Calculated properties

| Compound | Space group | measured | Theory | Result |
|---|---|---|---|---|
| Pt | Fm-3m | shear modulus 61 GPa (polycrystal, 291 K, pure, cast), Young's modulus 170 GPa (polycrystal, wire), C11 346 GPa (single crystal), C12 250.7 GPa (single crystal, 300 K), C44 76.5 GPa (single crystal, 300 K), Poisson's ratio 0.39 (298 K) | EAM (force field) | isotropic shear modulus μ (Hill approximation) 37.49 GPa; E_VRH 107.7 GPa; C11 303.6 GPa; C12 273.8 GPa; C44 68.32 GPa; isotropic Poisson ratio (VRH) 0.437 |
| ordered Mg₀.₂Cd₀.₈Se | I4̄, no. 82 | - | r2SCAN meta-GGA | isotropic shear modulus μ (Hill approximation) 15.78 GPa; E_VRH 42.95 GPa; C11 68.58 GPa; C12 40.56 GPa; C13 45.76 GPa |